Simulation summary

- WMoS4, In substituting for Mo in a sheet, under +1% of biaxial strain in its plane, 25% In: rSCAN electron affinity (EA) 5.57 eV
- Cu$_2$AgNi (space group I-4m2): r2SCAN+rVV10 average DOS within approximately ±0.2 eV of the Fermi level 0.450 states/eV per atom, ⟨v$_F$⟩ 6.006 10⁵ m/s
- HfS$_3$ (space group P2$_1$/m), 2D form, 1 layer: PBE+D3(BJ) mean nearest-neighbour distance 2.334 Å, vertical distance between the top and bottom atoms 5.866 Å, unit-cell parameter a 3.573 Å, cell parameter along the b axis 5.060 Å
- Zr$_2$CN (space group P4/mmm), neutral antisite C on the N sublattice, 32-atom cell: DFT-PBEsol average DOS within approximately ±0.4 eV of the Fermi level 0.220 states/eV per atom
- Si-I, (001) facet, 5.4 Å film, hydrogen-capped: DFT-r2SCAN ionisation energy 5.55 eV
- zinc-blende SnGe, (110) facet, 6.6 Å film, hydrogen-capped: DFT-PBEsol calculated band-gap energy 0.96 eV
- Ti$_2$N$_2$O (space group Cmc2$_1$), (110) facet, 15.4 Å film: DFT-PBE calculated band-gap energy 2.06 eV
- zinc-blende ZnS (space group F-43m), (110) surface, 15.2 Å film: DFT-HSE06 ionisation energy 6.75 eV [measured: ionisation energy 7.5 eV ((110) face, photoemission)]
- Al$_2$Ga$_4$P$_3$As$_3$ (space group P3m1), neutral antisite P on the As sublattice (site 3 of 3), 36-atom cell: DFT-r2SCAN mean outward displacement of first-shell atoms from the defect site -0.064 Å, displacement d$_{max}$ of the most displaced host atom 0.070 Å
- Ba2AlNbO6 (space group P4/mmm): DFT-PBE unit-cell parameter a 4.036 Å, lattice constant c 8.066 Å, density 6.201 g cm⁻³, mean nearest-neighbour distance 2.147 Å, mean Nb–neighbor distance (6 nearest neighbors) 2.006 Å
- Sc3InAlN5 (space group Imm2), (010) surface, 9.0 Å film: revTPSS (remark: doubtful: it includes the strain energy of another functional's geometry) surface formation energy 1.12 J/m²
- GeSi$_2$ (space group Imm2), (100) facet, 7.8 Å film, hydrogen-capped: DFT (LDA) ionisation energy 4.72 eV